Calculated properties

At the PET-OMat-S (machine-learned potential) level, ScAlAs2 (R3m) (remark: without LO-TO splitting) shows a highest Γ-point phonon frequency of 321 cm⁻¹.
When ScN (Fm-3m) is measured, the highest zone-centre phonon is 340.7 cm⁻¹ (film, spectroscopic ellipsometry). At the GGA-PBEsol level, zinc-blende ScN (F-43m) (remark: without LO-TO splitting) shows a highest Γ-point phonon frequency of 502 cm⁻¹.
According to SevenNet-l3i5 (machine-learned potential), tetragonal AlPtRuTi (No. 99) (remark: without LO-TO splitting) has a highest Γ-point phonon frequency of 377 cm⁻¹.
According to PET-OMAD-S (machine-learned potential), hexagonal K2Se (potassium selenide) (No. 194) (at 0.5 GPa) (remark: without LO-TO splitting) has a highest Γ-point phonon frequency of 176 cm⁻¹.
At the GGA-PBE level, trigonal AlScN2 (No. 156) (at 3 GPa) (remark: without LO-TO splitting) shows a highest Γ-point phonon frequency of 669 cm⁻¹.
At the PET-OMat-S (machine-learned potential) level, rhombohedral TaHfSi2 (No. 166) (remark: without LO-TO splitting) shows a highest Γ-point phonon frequency of 390 cm⁻¹.
According to PET-OMat-S (machine-learned potential), tetragonal Sn2Pb3S7 (No. 139) (remark: without LO-TO splitting) has a highest Γ-point phonon frequency of 337 cm⁻¹.
Experimentally, unstrained FeF2 (P42/mnm) has a highest zone-centre phonon of 494 cm⁻¹ (Raman). According to GGA-PBE, rutile-type iron(II) fluoride (+3.38% shear strain between [110] and [001]) (remark: without LO-TO splitting) has a highest Γ-point phonon frequency of 460 cm⁻¹.
According to SevenNet-0 (machine-learned potential), a two-dimensional (2D) nanosheet of GeS (germanium monosulfide) (+1% biaxial strain in its plane) (remark: without LO-TO splitting) has a highest Γ-point phonon frequency of 230 cm⁻¹.
According to GFN1-xTB (tight binding), Ga2InP2As (Imm2) (remark: without LO-TO splitting) has a highest Γ-point phonon frequency of 345 cm⁻¹.
Measurements on Si0.75Ge0.25 (diamond-type random alloy, Fd-3m) find a highest zone-centre phonon of 502 cm⁻¹ (film, 300 K, Raman scattering). According to Tersoff (force field), rhombohedral GeSi3 (No. 160) (+1.2% biaxial strain in the (0001) plane) (remark: without LO-TO splitting) has a highest Γ-point phonon frequency of 505 cm⁻¹.
At the GGA-PBEsol level, wurtzite copper hydride (+2% biaxial strain in the (10-10) plane) (remark: without LO-TO splitting) shows a highest Γ-point phonon frequency of 1170 cm⁻¹.